We ran DFT (PBE) on TiZrHfN₃ (space group C2/m) and found that its theoretical band gap is 0.00 eV.
We ran GFN1-xTB (tight binding) on Ga₂InP₂As (space group P3m1) and found that its shear modulus (Hill average) is 29.61 GPa, its Young's modulus (Hill average) is 77.29 GPa, its elastic constant C11 is 105.5 GPa, its elastic constant C12 is 45.78 GPa, its elastic constant C13 is 40.26 GPa and its elastic constant C33 is 133.3 GPa.
When SrBa₂TeO₆ (space group R3̄) is calculated with DFT (PBEsol), the static dielectric constant is 17.6.
When NbV₂TiO₈ (space group Cmm2) (-3% uniaxial strain along [001], other dimensions held) is calculated with AM05, the net magnetic moment is 0.24 μB per atom.
We ran MACE-MPA-0 (machine-learned potential) on InGa4AlP6 (space group R3) (+2% biaxial strain in the (0001) plane) and found that its energy relative to the unstrained cell is 8.786 meV/atom and its mean in-plane stress, positive in tension is 3.118 GPa.
When η-Sn₄Au (space group Ccce) (-0.75% biaxial strain in the (010) plane) is calculated with DFT (PBEsol), the density of states within about 0.2 eV of the Fermi level is 0.432 states/eV per atom, the energy relative to the unstrained cell is 0.566 meV/atom and the mean in-plane stress, positive in tension is -0.539 GPa.
We ran DFT (PBE) on CsCl-type AuMn (+3% biaxial strain in the (111) plane) and found that its density of states within about 0.4 eV of the Fermi level is 0.588 states/eV per atom, its largest spin moment on one atom is 3.865 μB, its energy relative to the unstrained cell is 20.79 meV/atom and its mean in-plane stress, positive in tension is 6.324 GPa. In experiments on unstrained AuMn (CsCl type, tetragonally distorted at room temperature, P4/mmm), the ordered moment is 4.6 μB (for Mn, extrapolated to 0 K).
We ran DFT (PBE) on CoKO₂ (space group I4̄) (+1.5% biaxial strain in the (001) plane) and found that its volume is 15.2 Å³ per atom. Measurements on unstrained CoKO2 (P4/nmm) find a volume of 14.36 Å³/atom (diffraction).
We ran DFT (PBE) on ordered Sn₀.₁₂₅Si₀.₈₇₅C (space group R3m) and found that its static dielectric constant is 11.0.
We ran PBE0 on Mg2SnSiO6 (space group R3) (+1.5% biaxial strain in the (0001) plane) and found that its theoretical band gap is 5.55 eV.
When SnGaFe₆ (space group P4/mmm) (at 10 GPa) is calculated with DFT (PBEsol), the volume is 11.8 Å³ per atom.
We ran DFT (PBE) on Al₂Hf₄CN (space group P3̄m1) (-0.8% biaxial strain in the (0001) plane) and found that its strain normal to the (0001) plane is 0.680 %.